compound & space group & system & functional & remark & result & measured \\
\hline
cotunnite HfO2 & Pnma & +2% biaxial strain in (010), no Poisson relaxation & DFT-PBE & - & energy relative to the unstrained cell 13.16 meV/atom; mean in-plane stress, positive in tension 10.32 GPa & - \\
W4BS & I-4m2 & - & DFT-PBE & - & volume 14.3 Å³/atom & - \\
SrCaSn2O6 & Imm2 & - & PBE0@PBE & - & computed band gap 4.72 eV & - \\
Y4Mn13B4 & Cmmm & - & DFT-PBE & - & volume 15.1 Å³/atom & - \\
NaZnAs & P4/nmm & on the lattice of NaZnSb & HSEsol & - & computed smallest direct gap 0.678 eV & - \\
ZnSiN2 & R3m & biaxial ε_∥ = -0.8%, (0001) plane & PBE0@PBE & - & computed band gap 2.78 eV & - \\
NdC3O6H3 & R3m & - & DFT-HSE06 & - & largest spin moment on one atom 2.840 μB & - \\
chalcopyrite CuGaS2 & - & +2.4% biaxial strain in (100), no Poisson relaxation & DFT-PBEsol & - & energy relative to the unstrained cell 11.79 meV/atom; mean in-plane stress, positive in tension 4.141 GPa & - \\
Ge2Sb2SeTe4 & Cm & -1.5% biaxial strain in the (010) plane & MACE-MPA-0 (machine-learned potential) & - & energy relative to the unstrained cell 2.330 meV/atom; mean in-plane stress, positive in tension -0.329 GPa & - \\
In2AlN3 & P3m1 & - & PET-MAD-S 1.6 (machine-learned potential) & - & volume 13.8 Å³/atom & - \\
ThB12 & Fm-3m & - & vdW-DF-cx & - & volume 8.4 Å³/atom & - \\
PbHgSSe & P4/mmm & - & PET-OMat-S (machine-learned potential) & - & lowest optical phonon at the zone centre (negative if imaginary) -57.51 cm⁻¹ & - \\
InSn & Pm-3m & - & WC & doubtful: it includes the strain energy of another functional's geometry & energy relative to the Cmme structure 21.78 meV/atom & - \\
NaCuCl2 & P4/mmm & - & PW91 & - & formation energy -1.02 eV/atom & - \\
PbSrHf2O6 & Fm-3m & - & DFT (LDA) & - & Poisson's ratio (Hill average) 0.271; longitudinal speed of sound in a polycrystal 5.979 km/s; transverse speed of sound in a polycrystal 3.349 km/s; elastic Debye temperature 466.1 K & - \\
fcc In & - & - & DFT-r2SCAN & - & density of states within about 0.2 eV of the Fermi level 0.449 states/eV per atom; mean Fermi velocity 14.98 10⁵ m/s; elastic constant C11 41.67 GPa; elastic constant C12 42.13 GPa; elastic constant C44 7.05 GPa & - \\
ZrGeSi2O8 & C2 & - & revPBE & - & formation energy -2.47 eV/atom & - \\
TaNbO5 & Pm & - & DFT-PBEsol & - & volume 13.8 Å³/atom & - \\
ordered W0.25Mo0.75S2 & Imm2 & +1.6% biaxial strain in (010), no Poisson relaxation & vdW-DF-cx & - & computed band gap 0.68 eV & - \\
1T-PtSe2 & P-3m1 & -0.75% biaxial strain in the (0001) plane & PBE+D3(BJ) & without LO-TO splitting & highest zone-center phonon 218 cm-1 & - \\
In4AlP2Sb3 & Imm2 & biaxial ε_∥ = +1%, (001) plane & DFT (LDA) & - & volume 29.3 Å³/atom & - \\
Ho4DyMn2Sb & I4/mcm & - & DFT-PBE & - & formation energy -0.23 eV/atom & - \\
Ca3NP & Pm-3m & - & DFT-PBE & - & lattice constant a 4.726 Å; density 2.599 g/cm³; mean distance to the nearest neighbour 2.559 Å & a = 4.73 Å (diffraction) \\
AlN & Fm-3m & -1% biaxial strain in the (001) plane & DFT-PBEsol & - & lowest optical phonon at the zone centre (negative if imaginary) 446.6 cm⁻¹ & - \\